Compound	Space group	System	Functional	Remark	Result	measured
Mg3Zn4Se7	R3	-	PET-OMat-S (machine-learned potential)	-	incompressibility 51 GPa	-
MoN$_2$	P6$_3$/mmc	+1.2% uniaxial deformation along [11$\bar{2}$0]	DD-RSH-CAM	-	theoretical lowest direct bandgap 1.400 eV	-
ClCs$_2$I$_5$Pb	I4mm	-	BLYP	-	electronic DOS in a window of about ±0.4 eV centered on the Fermi energy 0.697 states/eV per atom	-
Cd$_2$CsP$_2$Rb	P4mm	-0.8% biaxial strain parallel to (001)	LDA	-	cell volume per atom 26.3 Å³/atom	-
LaInSe2	P21	-	GGA-PBEsol	doubtful: it relaxed to a cell whose proportions differ from the given one's by over 8%	lowest ω$_{opt}$(Γ) (< 0 if imaginary) 27.60 cm⁻¹	-
NiIn2	Fm-3m	-	HISS	without LO-TO splitting	highest phonon wavenumber at q = 0 (without LO–TO splitting) 184 cm⁻¹	-
FeHfNiSi$_2$	I$\bar{4}$m2	-	r2SCAN+rVV10	-	ΔE$_f$ -0.62 eV/atom	-
zinc-blende BeS	F-43m	+2% biaxial strain in the (110) plane	HSE	-	theoretical band gap E$_g$ 3.97 eV	unstrained BeS (F-43m): band gap = 5.5 eV
Cu$_4$Ti$_3$	I4/mmm	-0.5% uniaxial deformation along [001]	MACE-MPA-0 (machine-learned potential)	-	lowest ω$_{opt}$(Γ) (< 0 if imaginary) 107.6 cm⁻¹	-
Al$_2$LaZn$_2$	I4/mmm	-	MS-PBEl	doubtful: it includes the strain energy of another functional's geometry	ΔE$_f$ -0.48 eV/atom	-
Cd4Zn2Al	I4/mmm	-	optB86b-vdW	-	electronic DOS in a window of about ±0.2 eV centered on the Fermi energy 0.369 states/eV per atom	-
TeZn	-	+2.4% uniaxial deformation along [001]	PET-OMat-S (machine-learned potential)	-	elastic strain energy 1.819 meV atom⁻¹; uniaxial normal stress (compression negative) 0.834 GPa	-
AgLaPt$_2$Zn$_2$	Cccm	-	HSE	-	cell volume per atom 18.7 Å³/atom	-
CoTa$_2$W$_2$	I4/mmm	-	EAM (force field)	not the ground state	cell volume per atom 15.7 Å³/atom	-
Co$_2$FeZn	P4/mmm	-	r²SCAN	-	density 8.569 g/cm^3; mean nearest-neighbour distance 2.472 Å; lattice parameter a 3.927 Å; cell parameter along the c axis 3.004 Å; ⟨d⟩ from the Zn site to its 8 NNs 2.472 Å	-
As$_2$In$_3$	R$\bar{3}$m	in the unit cell of Sc$_3$As$_2$	GGA-PBEsol	without LO-TO splitting	highest phonon wavenumber at q = 0 (without LO–TO splitting) 167 cm⁻¹	-
Cl$_2$Li$_4$O	I4/mmm	-	r2SCAN+D3(BJ)-ATM	-	ΔE$_f$ -2.07 eV/atom	-
antifluorite Na$_2$Se	-	-	GGA-PBEsol	-	incompressibility 25 GPa	-
AgNCO	P21/m	-4.5% uniaxial strain along [100]	r2SCAN+D3(BJ)	-	lattice parameter a 3.145 Å; length of lattice vector b 6.242 Å; cell parameter along the c axis 5.651 Å; density 4.490 g/cm^3; mean nearest-neighbour distance 1.422 Å; d$_{min}$(Ag–first shell) 2.116 Å	AgNCO (P21/m): a = 5.474, b = 6.378, c = 3.417 Å (neutron powder diffraction, on the paper's own axes); unstrained AgNCO (P21/m): density = 4 g/cm³ (293 K)
BeCs$_2$O$_2$	I4/mmm	-	evGW@r2SCAN	-	theoretical band gap E$_g$ 5.69 eV	-
Pt2Pd3Cu	P4/mmm	-	HSE	-	electronic DOS in a window of about ±0.4 eV centered on the Fermi energy 0.884 states/eV per atom	-
O$_2$PbSr	Pmmn	-	r²SCAN	-	theoretical band gap E$_g$ 1.48 eV	-
CsKScInCl6	R3	-	LDA	doubtful: it includes the strain energy of another functional's geometry	ΔE$_f$ -1.98 eV/atom	-
Ga3AsSb2	Cmc21	-	r²SCAN	-	cell volume per atom 26.7 Å³/atom	-